## NbW in Amm2
MACE-MPA-0 (machine-learned potential) results
volume: 17.0 Å³ per atom

## Bi3Se4 in R-3m, -3% biaxial strain in the (0001) plane
LDA results
volume: 27.3 Å³ per atom
experiment: unstrained Bi3Se4 (R-3m): volume 29.67 Å³/atom (diffraction)

## AuCu2GaS4 in P1, triclinic
PET-OMAD-S (machine-learned potential) results
bulk modulus: 87 GPa

## C2H4N2Te2 in P21/c, monoclinic, constrained to the C2H4N2Se2 lattice
r²SCAN results
remark: doubtful
hole mass (harmonic mean over directions): 0.777 m_e

## CaPdO3 in P63/mmc, hexagonal
HSE06 results
energy of formation: -1.26 eV per atom

## Y3NbO7 in Pnma, orthorhombic
r²SCAN results
hole mass (harmonic mean over directions): 2.945 m_e
shear modulus (Hill average): 79.21 GPa
Young's modulus (Hill average): 199.7 GPa
Poisson's ratio (Hill average): 0.261
longitudinal speed of sound in a polycrystal: 6.745 km/s
experiment: Y3NbO7 (Fm-3m): Young's modulus 236 GPa

## RbCr5S8 in C2/m, monoclinic, (001) in-plane biaxial strain of +1%
r²SCAN results
volume: 19.3 Å³ per atom
experiment: unstrained RbCr5S8 (C2/m): volume 18.40 Å³/atom (diffraction)

## RbKSc2P2O in I4mm, tetragonal
SevenNet-l3i5 (machine-learned potential) results
energy of formation: -1.50 eV per atom

## SrSiF6 in R-3
LDA results
calculated band gap: 7.61 eV

## rock-salt RbCl in Fm-3m
GGA-PBEsol results
Poisson's ratio (Hill average): 0.284
longitudinal speed of sound in a polycrystal: 3.125 km/s
transverse speed of sound in a polycrystal: 1.716 km/s
elastic Debye temperature: 174.1 K
experiment: Poisson's ratio 0.3 (polycrystal, 298 K), longitudinal speed of sound 3.09 km/s (B1, polycrystal), transverse speed of sound 1.66 km/s (at 298 K), Debye temperature 161 K (NaCl structure, 298 K, from Debye-Waller factors, X-ray/neutron diffraction or Mossbauer)

## WNi3 in P63/mmc, hexagonal, (11-20) in-plane biaxial strain of +2.4%
GGA-PBEsol results
volume: 11.9 Å³ per atom

## La2SnBr2 in P-3m1
evGW0@r2SCAN results
calculated smallest direct gap: 0.828 eV

## MnFe3PtNi3 in Imm2, orthorhombic
PET-OMat-S (machine-learned potential) results
volume: 12.0 Å³ per atom

## TaNi6Cd in P4/mmm, tetragonal, (001) in-plane biaxial strain of -1%
HSE06 results
calculated band gap: 0.00 eV

## Cs2NiIClBr2 in Pm, on the lattice of Cs2PtIClBr2
r²SCAN results
elastic Debye temperature: 117.7 K

## K2CaPbCl6 in Fm-3m, cubic
HSE06 results
density: 2.641 g/cm³
mean distance to the nearest neighbour: 2.953 Å
lattice constant a: 11.06 Å
mean distance from the Cl site to its 2 nearest neighbours: 2.765 Å

## TeAsBr in P21/m, monoclinic
r2SCAN+D3(BJ) results
volume: 29.4 Å³ per atom

## Fe7Sn in I4/mmm, tetragonal
TASK results
density of states within about 0.2 eV of the Fermi level: 0.562 states/eV per atom
spin polarisation near the Fermi level: -50.73 %
largest spin moment on one atom: 2.871 μB

## Sc2CuGa3 in P3m1
LDA results
energy of formation: -0.66 eV per atom

## CdSiBr6 in R-3
MS2 results
volume: 27.2 Å³ per atom

## Pb2HfTiO6 in P4/mmm, tetragonal
SevenNet-0+D3(BJ) (machine-learned potential) results
remark: without LO-TO splitting
top optical phonon: 738 cm⁻¹

## C5H5ClIN in P21/m, -0.75% uniaxial strain along [001]
evGW0@PBEsol results
calculated band gap: 4.83 eV

## HfTa2Fe3 in P4/mmm, tetragonal, constrained to the NbTa2Fe3 lattice
r²SCAN results
net moment: 0.35 μB per atom

## La4InSnGe4 in P4/m, tetragonal
SCAN results
remark: doubtful: it includes the strain energy of another functional's geometry
energy of formation: -0.89 eV per atom

## AgFe4MnSe8 in F-43m, cubic
GGA-PBEsol results
remark: not the ground state
volume: 18.1 Å³ per atom

## MgHg2Zn3Te6 in Pmm2, orthorhombic, 2 GPa
GLLB-SC results
hole mass (harmonic mean over directions): 0.216 m_e

## Cu7Pb in Fm-3m, cubic
r²SCAN results
volume: 13.3 Å³ per atom

## Ge6SSe3Te2 in P3m1, trigonal
PET-MAD-S 1.6 (machine-learned potential) results
energy of formation: -0.11 eV per atom

## Mg3Hg4Se7 in R3m
GGA-PBEsol results
lowest optical phonon at the zone centre (negative if imaginary): 15.46 cm⁻¹

## U2Ta in P6/mmm, hexagonal
PET-MAD-S 1.6 (machine-learned potential) results
elastic constant C44: 27.40 GPa
Poisson's ratio (Hill average): 0.381
longitudinal speed of sound in a polycrystal: 2.816 km/s
transverse speed of sound in a polycrystal: 1.235 km/s
elastic Debye temperature: 155.2 K

## Cu7Sn3 in C2/m, monoclinic
r²SCAN results
density of states within about 0.2 eV of the Fermi level: 0.296 states/eV per atom

## TaIr2 in P6422, hexagonal
rev-vdW-DF2 results
density of states within about 0.2 eV of the Fermi level: 0.955 states/eV per atom